Computed values

HSE06 predicts that K2Cd2SSe2 [No. 12] has a calculated E_gap of 2.31 eV.
optB88-vdW gives Y2LaGaN [No. 123] a calculated E_gap of 0.00 eV.
r2SCAN predicts that Na2AgCl3 [No. 71] has a calculated E_gap of 3.07 eV.
r2SCAN+rVV10 gives In3GaTe2SeS [Cm] (+6.75% shear strain between [001] and [010]) a calculated E_gap of 0.83 eV.
r2SCAN+D3(BJ) predicts that CdZn4O2Te3 [R3m] has a calculated E_gap of 0.00 eV.
r2SCAN+D3(BJ) predicts that LiC2O2 [No. 12] has a calculated E_gap of 2.62 eV.
r2SCAN+D3(BJ)+SOC predicts that HfWNbC3 [I4mm] has a calculated E_gap of 0.00 eV.
PBEsol+DMFT gives CaMn2As2 [No. 164] (remark: not the ground state) a calculated E_gap of 0.25 eV.
HSE06 gives Sc2HfIr2 [P-3m1] (+0.75% uniaxial strain along [11-20]) a calculated E_gap of 0.00 eV.
HSE06 predicts that BaIr2Ru [No. 160] has a calculated E_gap of 0.00 eV.
AM05 predicts that Na2LaInTe4 [No. 10] (remark: doubtful: the gap is so narrow that the bands may be crossed or inverted) has a calculated E_gap of 0.02 eV.
SCAN0 gives ordered Mg0.5Cd0.25Zn0.25O [No. 115] (at 8 GPa) a calculated E_gap of 4.01 eV.
DD-RSH-CAM predicts that SO3 (sulfur(VI) oxide) [No. 14] has a calculated E_gap of 10.92 eV.
HSE06 predicts that Cu4S3O [I-42m] (at 5 GPa) has a calculated E_gap of 0.00 eV.
LDA gives K2CaCl4 [No. 12] (-1% biaxial strain in the (010) plane) a calculated E_gap of 4.72 eV.
HSE06 gives ordered In0.25Al0.5Ga0.25As0.5Sb0.5 [No. 6] (-1.5% biaxial strain in the (010) plane) a calculated E_gap of 0.78 eV.
SOGGA11-X predicts that Mg2PN3 [No. 36] (+1% uniaxial strain along [001], other dimensions held) has a calculated E_gap of 7.16 eV. Experimentally, unstrained Mg2PN3 (Cmc21) has a band gap of 5.0 eV (powder, diffuse reflectance).
HSE06 gives InPdF3 [No. 221] a calculated E_gap of 0.00 eV.
HSE06 predicts that ordered In0.5Al0.5 [No. 11] (on the lattice of InSn) has a calculated E_gap of 0.00 eV.
HISS gives VCo3Al2 [No. 123] (+2.4% uniaxial strain along [001], other dimensions held) a calculated E_gap of 0.00 eV.
HISS predicts that KYO2 [No. 194] has a calculated E_gap of 6.57 eV.
HSE06 gives Ga2InN2Sb [No. 8] (remark: doubtful: it relaxed to a cell whose proportions differ from the given one's by over 8%) a calculated E_gap of 0.00 eV.
optB88-vdW gives PdPtNiSi3 [R3m] a calculated E_gap of 0.00 eV.
r2SCAN predicts that FeMn4 [No. 87] (on the lattice of FeNi4) has a calculated E_gap of 0.00 eV.
PBEsol gives PdNiAuIn [No. 47] (-2% biaxial strain in the (001) plane) a calculated E_gap of 0.00 eV.
HSE06 predicts that Cu2O (red copper oxide) [No. 224] (+3% uniaxial strain along [110], other dimensions held) has a calculated E_gap of 1.97 eV. When unstrained Cu2O (cuprite, Pn-3m) is measured, the band gap is 2.1 eV.
HSE06+D3(BJ) predicts that SbS2 [C2/m] (+0.5% biaxial strain in the (001) plane) has a calculated E_gap of 1.12 eV.
HSE06 predicts that V2Ni3Pd [No. 25] has a calculated E_gap of 0.00 eV.
HSEsol gives TiRhNiCu [Pmmm] a calculated E_gap of 0.00 eV.
HSE06 predicts that Ga2Te3 (gallium sesquitelluride) [No. 109] has a calculated E_gap of 1.71 eV. Experiment gives Ga2Te3 (F-43m) a band gap of 1.1 eV (298 K).
HSE06 predicts that Cs2Mg3SiAs4 [C222] has a calculated E_gap of 1.77 eV.
RS-DDH gives ordered Ba0.75Ca0.25Se [No. 123] (-3% uniaxial strain along [110]) a calculated E_gap of 3.06 eV.